formula; symmetry; system; theory; result; expt.
violarite (Ni₂FeS₄); Fd3̄m, No. 227; (111) plane strained biaxially by +1.5%; DFT (PBEsol); cell volume per atom 14.3 Å^3/atom; unstrained Ni2FeS4 (Fd-3m): volume 15.14 Å³/atom (diffraction)
α-NaOH; Cmcm; -; DFT (PBE); cell volume per atom 11.2 Å^3/atom; NaOH (P21/m): volume 10.98 Å³/atom (diffraction)
hexagonal close-packed Mg; -; P = 6 GPa; PET-OMat-S (machine-learned potential); cell volume per atom 19.9 Å^3/atom; Mg (P63/mmc) at ambient pressure: volume 23.79 Å³/atom (diffraction)
tetragonal Cu₂NF; P4̄m2, No. 115; P = 5 GPa; DFT (PBEsol); "DOS within ~0.2 eV of EF 0.308 states/eV per atom; avg. Fermi velocity vF 3.622 10⁵ m/s"; -
tetragonal strontium manganese platinum oxide Sr₂MnPt₂O₇; P4̄2₁m, No. 113; -; PBE+U; cell volume per atom 15.8 Å^3/atom; -
C2Ge5Si5; Pm; -; MACE-MPA-0 (machine-learned potential); bulk modulus 86 GPa; -
orthorhombic scandium hafnium oxide Sc₂HfO₅; Cmc2₁, No. 36; under uniaxial strain of -3.6% in the [100] direction, other dimensions fixed; WC; "ΔE vs. the undeformed cell 15.74 meV atom⁻¹; σ (uniaxial, tension positive) -10.81 GPa"; -
tetragonal lead titanium oxide PbTiO₃; I4/mcm, No. 140; -; MACE-MPA-0 (machine-learned potential); total energy with respect to the Pm3̄m structure -0.73 meV atom⁻¹; -